Computed values

In the lab, GaAs (F-43m) shows a band gap of 1.5 eV (300 K). At the GGA-PBEsol level, wurtzite gallium(III) arsenide shows a theoretical lowest direct bandgap of 0.387 eV.
At the GGA-PBE level, TiNb₃Al₂C₂ [P3̄m1] (-1% (0001) biaxial strain) shows a V/N of 14 Å3/atom.
According to GGA-PBEsol, InGa₃Al₂P₆ [P3m1] has a hole effective mass (harmonic mean over directions) of 0.338 m_0, a Hill-averaged shear modulus G_H of 44.91 GPa, a Young's modulus E in the Hill approximation of 113.8 GPa, a C11 of 145.8 GPa and a C12 of 54.00 GPa.
At the rev-vdW-DF2 level, WReS₄ [P6̄m2] shows a V/N of 18 Å3/atom.
At the GGA-PBEsol level, ordered In₀.₅Ga₀.₅As [P3m1] (remark: doubtful: it includes the strain energy of another functional's geometry) shows a formation enthalpy of -0.2 eV/atom.
At the GGA-PBEsol level, potassium dichloroargentate [P3̄m1] shows a hole effective mass (harmonic mean over directions) of 1.364 m_0, a Hill-averaged shear modulus G_H of 6.36 GPa, a Young's modulus E in the Hill approximation of 17.95 GPa, a C11 of 45.04 GPa and a C12 of 28.11 GPa.
According to rev-vdW-DF2, Cu2PbSnS5 [P3m1] (at 0.5 GPa) has a lattice parameter a of 3.705 Å, a lattice parameter c of 14.55 Å, a D_calc of 5.889 g/cc, a mean nearest-neighbour (NN) spacing of 2.532 Å, a shortest Sn–neighbor distance in the first coordination shell of 2.583 Å and a maximum distance from Sn to its first-shell neighbors of 2.760 Å.
According to GGA-PBE, Ba3WS6 [Fm-3m] (at 3 GPa) has a V/N of 28 Å3/atom.
At the GGA-PBEsol level, ordered Si₀.₅Ge₀.₅ [Cm] (+1.2% (001) biaxial strain) shows a lattice parameter a of 13.19 Å, a b of 3.979 Å, a lattice parameter c of 6.762 Å, a D_calc of 3.836 g/cc, a mean nearest-neighbour (NN) spacing of 2.401 Å and a shortest Ge–neighbor distance in the first coordination shell of 2.399 Å.
According to r2SCAN meta-GGA, ZrSi₃Ge₄ [Pmm2] has an average DOS within approximately ±0.2 eV of the Fermi level of 0.058 states/eV per atom.
According to GGA-PBEsol, Ba₃ZnP₂S [P4/mmm] (remark: doubtful: it includes the strain energy of another functional's geometry) has a formation enthalpy of -1.2 eV/atom.
According to GGA-PBEsol, a sheet of PtTe2 (+1% biaxial strain in its plane) has a theoretical lowest direct bandgap of 0.975 eV.
At the DFT-LDA level, Cu₂TaNbO₆ [R32] shows an average electron effective mass of 0.56 m_0.
At the r2SCAN meta-GGA level, Ti3SiO8 [C2] (remark: doubtful) shows a hole effective mass (harmonic mean over directions) of 1.550 m_0.
According to Stillinger-Weber (force field), ordered Hg₀.₅Zn₀.₅Se [R3m] has a V/N of 25 Å3/atom.
At the GGA-PBEsol level, a two-dimensional crystal of TiTaS₂Te₂ (biaxially strained in plane by -1%) shows a mean nearest-neighbour (NN) spacing of 2.531 Å, a distance between the outermost atomic planes of 3.821 Å, a shortest Ta–neighbor distance in the first coordination shell of 2.444 Å and a maximum distance from Ta to its first-shell neighbors of 2.444 Å.
At the GGA-PBE level, MgZn₄SeTe₄ [Imm2] (ε_[001] = -2.4%, uniaxial) shows a V/N of 29 Å3/atom.
At the PET-OMAD-S (machine-learned potential) level, IrCu [P1̄] shows a V/N of 14 Å3/atom.
According to LAK, a two-dimensional crystal of HSnPSe₃ has an EA of 3.7 eV.
At the GGA-PBEsol level, Hf₂TiVN₄ [P4mm] (ε_[100] = -2.4%, uniaxial) shows a V/N of 10 Å3/atom.
At the r2SCAN+rVV10 level, CaPbTi₂O₆ [Pmm2] (remark: doubtful: it includes the strain energy of another functional's geometry) shows a formation enthalpy of -3.1 eV/atom.
According to revPBE, Ca₂FeMoSb₄ [P4̄m2] (external pressure of 6 GPa) has a magnetization M of 0.3 Bohr magnetons per atom.
At the DFT-LDA level, ordered Sc₀.₆In₀.₄N [Immm] (external pressure of 5 GPa) shows a V/N of 11 Å3/atom.
At the GGA-PBEsol level, ordered Ge₁.₅Si₁.₅N₄ [P6̄] (-1.5% (0001) biaxial strain) shows a mean in-plane stress σ_∥ (positive = tensile) of -7.029 GPa.
Measurements on unstrained CaO (Fm-3m) find a highest zone-centre phonon of 311 cm⁻¹. According to GGA-PBE, B1 quicklime (+2% (001) biaxial strain) (remark: without LO-TO splitting) has a highest phonon wavenumber at q = 0 (without LO–TO splitting) of 288 1/cm.
According to PBE0@PBE, a two-dimensional crystal of ordered Hf₀.₇₅Zr₀.₂₅Se₂ (biaxially strained in plane by +0.75%) has a theoretical lowest direct bandgap of 2.177 eV.
According to GGA-PBEsol, SRO [Imma] has a maximum distance from Sr to its first-shell neighbors of 2.552 Å.
According to GGA-PBE, Y₃Sc₂Al₂N₇ [R3m] (-1.5% (0001) biaxial strain) has a (0001) out-of-plane strain of 0.652 %.
According to PBE+D3(BJ), Sn₂GeSiN₄ [Pmc2₁] has a theoretical lowest direct bandgap of 1.226 eV.
According to PBE+D3, a two-dimensional crystal of cadmium(II) fluoride (remark: doubtful) has a hole effective mass (harmonic mean over directions) of 1.996 m_0.
According to optB88-vdW, HfZrSi2O8 [I-4m2] (+1.5% biaxial strain in the (001) plane) has an energy relative to the unstrained structure of 5.691 meV atom⁻¹ and a mean in-plane stress σ_∥ (positive = tensile) of 5.380 GPa.
According to GGA-PBE, ordered Mg₀.₅Zn₀.₅O [C2/m] has a lattice parameter a of 13.22 Å, a b of 3.043 Å, a lattice parameter c of 6.065 Å, a D_calc of 5.106 g/cc, a mean nearest-neighbour (NN) spacing of 2.129 Å and a ∠(a, c) of the conventional cell of 103.3 degrees.